Computed values

orthorhombic Ta$_2$NiIrPt$_2$Zn$_2$ in C222, orthorhombic by PBEsol -> volume 14.4 Å³ per atom
Ag4NiAu in P4/mmm by HSE06 -> volume 16.4 Å³ per atom
tetragonal KAlSiO$_4$ in I-4, tetragonal by vdW-DF-cx -> volume 15.5 Å³ per atom; vs lab value: KAlSiO4 (P63): volume 14.35 Å³/atom (diffraction)
monoclinic Na$_2$CuAg$_3$Cl$_6$ in C2, monoclinic by r2SCAN -> volume 25.7 Å³ per atom
rock-salt NbC in Fm-3m, cubic by HISS -> volume 10.9 Å³ per atom; vs lab value: volume 11.16 Å³/atom (diffraction)
tetragonal Ti$_4$CuAl$_3$ in P4/mmm, tetragonal by r2SCAN -> volume 15.5 Å³ per atom
tetragonal TiTe in I4$_1$md, tetragonal by SOGGA11 -> volume 21.6 Å³ per atom; vs lab value: TiTe (P63/mmc): volume 20.34 Å³/atom (diffraction)
tetragonal NaCuHgSnSe$_4$ in I-4, tetragonal by HSE06 -> volume 27.7 Å³ per atom
monoclinic GaAlNSb in Cc, monoclinic by PET-OMat-S (machine-learned potential) -> volume 18.4 Å³ per atom
orthorhombic HfZrCoNi in Amm2, orthorhombic by r2SCAN -> volume 16.0 Å³ per atom
tetragonal LaNb$_2$Al$_4$ in I4/mmm, tetragonal by WC -> volume 19.0 Å³ per atom
Ba2GeTe2F2 in P-4m2 by PET-MAD-S 1.6 (machine-learned potential) -> volume 29.1 Å³ per atom
tetragonal Bi$_2$O$_2$Se in I4/mmm, tetragonal, at 7.5 GPa by OFR2 -> volume 17.0 Å³ per atom; vs lab value: Bi2O2Se (I4/mmm) at ambient pressure: volume 18.49 Å³/atom (diffraction)
Co3NiMn4 in Im-3m by PBEsol -> volume 11.3 Å³ per atom
Ag2SnH6 in Fm-3m by r2SCAN -> volume 11.0 Å³ per atom
rhombohedral In$_2$Al$_5$Sb$_4$As$_3$ in R3m, rhombohedral by N12 -> volume 27.5 Å³ per atom